Calculations on Mn$_{2}$Fe$_{3}$ (Fmmm) with MEAM (force field) (remark: without LO-TO splitting) yield a highest optical phonon frequency at Γ of 263 cm^-1.
With r²SCAN, we obtain for the IrGa$_{3}$ (1 0 0) surface (P4$_{2}$/mnm) (film 6.5 angstroms in thickness) a calculated electronic band gap of 0.00 eV.
Calculations on the SrPdCdGa$_{2}$ (1 1 0) surface (P4/nmm) (film 8.8 angstroms in thickness) with revPBE (remark: doubtful: it includes the strain energy of another functional's geometry) yield a surface energy of 0.78 J m⁻².
With GGA-PBE, we obtain for a neutral vacant C site ($\mathrm{Va_{C}}$) in zinc-blende SnC (F-43m) (32-atom supercell, Sn-rich conditions) an E$_{form}$ of 2.47 eV.
Calculations on Tl2SnCl6 (I4/mmm) with r²SCAN yield a mean atomic volume of 28.0 Å3/atom. In experiments on Tl2SnCl6 (Fm-3m), the volume is 27.53 Å³/atom (diffraction).
With DFT-LDA, we obtain for neutral antisite Pt on the vanadium sublattice ($\mathrm{Pt_{V}}$) in VPt$_{2}$Si$_{3}$ (Pmc2$_{1}$) (24 atoms per supercell) a mean radial shift ⟨Δr⟩ of the defect's first neighbours (negative if inward) of 0.035 angstrom and a greatest distance moved by any host atom of 0.201 angstrom.
With SevenNet-l3i5 (machine-learned potential), we obtain for SnGe$_{2}$SiO$_{8}$ (P2) an enthalpy of formation of -1.76 eV/atom.
With DFT-LDA, we obtain for monoclinic Nb6C5 (C2/m) an electronic DOS in a window of about ±0.4 eV centered on the Fermi energy of 0.337 states/eV per atom.
Calculations on CdMg$_{3}$F$_{8}$ (C2/m) with r²SCAN yield an a of 9.306 angstrom, a unit cell dimension b of 6.342 angstrom, a c-axis length of 4.794 angstrom and a conventional-cell β of 90.84 degrees.
Calculations on HfVPt5NiSi8 (Pm) with r²SCAN yield a mass density of 10.30 g/cc, an average nearest-neighbor distance ⟨d$_{NN}$⟩ of 2.416 angstrom, an a of 5.538 angstrom, a unit cell dimension b of 6.914 angstrom, a c-axis length of 6.265 angstrom and a conventional-cell β of 90.36 degrees.
Calculations on the antifluorite Mg$_{2}$Ge (1 1 1) surface (Fm-3m) (film 11.0 angstroms in thickness) with rSCAN yield an electron affinity of 2.66 eV.
Calculations on the (001) surface of rock-salt NbC (Fm-3m) (8.9 Å film) with GGA-PBEsol yield an average nearest-neighbor distance ⟨d$_{NN}$⟩ of 2.128 angstrom, a vertical distance between the film's topmost and bottommost nuclei of 6.733 angstrom and a shortest interatomic distance of 2.038 angstrom.
With HSE, we obtain for the CuGaSSe (0 1 0) surface (Cc) (film 3.8 angstroms in thickness) an ionization potential (IP) of 6.34 eV.
Calculations on Na$_{2}$PtAs$_{2}$ (Cmcm) with GGA-PBEsol (remark: doubtful: it includes the strain energy of another functional's geometry) yield an enthalpy of formation of -0.39 eV/atom.
With r²SCAN, we obtain for the c-BN (1 1 0) surface (film 6.4 angstroms in thickness) an ionization potential (IP) of 6.81 eV.
Calculations on a neutral vacant O site ($\mathrm{Va_{O}}$) in LaAgOS (P4/nmm) (32-atom simulation cell, with respect to the elemental phases) with SevenNet-l3i5 (machine-learned potential) yield an E$_{form}$ of 5.34 eV.
Calculations on a Ti-for-Y substitution ($\mathrm{Ti_{Y}}$) in Y$_{2}$O$_{3}$ (R-3c) (substituted fraction x = 1/12) with HSE yield a calculated width of the largest electronic gap close to E$_{F}$ of 2.956 eV, a calculated E$_{gap}$ (HOMO-LUMO) of 2.762 eV, a net spin magnetization integrated over the cell of 1 Bohr magnetons and a largest local spin magnetic moment μ$_{spin}$ of 0.881 Bohr magnetons. In the lab, undoped Y2O3 (cubic, Ia-3) shows a band gap of 5.6 eV.
Calculations on MgO with LAK (remark: doubtful: it includes the strain energy of another functional's geometry) yield an enthalpy of formation of -3.02 eV/atom. In experiments on MgO (Fm-3m), the formation enthalpy is -601.24 kJ/mol (periclase, 298.15 K).
With optB88-vdW, we obtain for WMoTe$_{2}$S$_{2}$ (P3m1) an energy of mixing ΔE$_{mix}$ (reference states: WMoTe$_{4}$ and WMoS$_{4}$, both in space group P-6m2) of 76.47 meV per atom.
With GGA-PBEsol, we obtain for the rock-salt HfC (0 0 1) surface (film 13.8 angstroms in thickness) an electron work function of 4.18 eV. Experimentally, HfC (Fm-3m) has a work function of 3.47 eV (298 K).
With PET-OMAD-S (machine-learned potential), we obtain for Si$_{5}$Ge$_{3}$ (P-43m) a mean atomic volume of 20.9 Å3/atom.
With GGA-PBEsol, we obtain for HfZrSe$_{4}$ (R-3m) an enthalpy of formation of -1.07 eV/atom.
Calculations on a neutral Li vacancy (next to 4 Bi and 4 Li) in cubic Li3Bi (Fm-3m) (32-atom cell) with PBEsol0 (remark: doubtful) yield a net spin magnetization integrated over the cell of 0.249 Bohr magnetons and a largest local spin magnetic moment μ$_{spin}$ of 0.037 Bohr magnetons.
Calculations on the ReP$_{3}$ (0 0 1) surface (Pnma) (film 10.3 angstroms in thickness) with GGA-PBE yield a surface energy of 1.83 J m⁻².